trigonal YInSe3 (P3m1), nanosheet, thickness 1 layer by r²SCAN+D3(BJ) (remark: doubtful) → valence band maximum below the vacuum level 7.1 eV
monoclinic HfNb3C2N2 (Cm) by hybrid DFT (HSE06) → density of electronic states g(E) within roughly 0.2 eV on either side of the Fermi level 0.302 states/eV per atom
InSnTe (R-3m), sheet, 1 layer by r²SCAN+D3(BJ) → electron affinity 4.3 eV
3R-GaSe, Bi_{Ga} (site 1 of 2), 1 in every 14 substituted by r²SCAN+D3(BJ) → computed largest gap near EF 1.396 eV, computed occupied-unoccupied gap 1.396 eV; vs observed: undoped GaSe (R3m): band gap 2.1 eV (Photoluminescence)
trigonal CsPbBiCl6 (P312) by DFT (r2SCAN) → unit-cell edge length a 7.371 angstrom, c lattice constant 7.543 angstrom
tetragonal YMn2Ge2(100) surface (I4/mmm), 5.8 Å slab by DFT (PBEsol) → electron work function 4.2 eV
tetragonal Ti4MoAl3 (P4/mmm), V_{Ti}^{0}, supercell of 32 atoms by SOGGA → density of electronic states g(E) within roughly 0.4 eV on either side of the Fermi level 0.698 states/eV per atom
Ti2Co (Fd-3m), W substituting for Ti (6-fold site), 1 in 16 by DFT (PBEsol) → density of electronic states g(E) within roughly 0.4 eV on either side of the Fermi level 1.303 states/eV per atom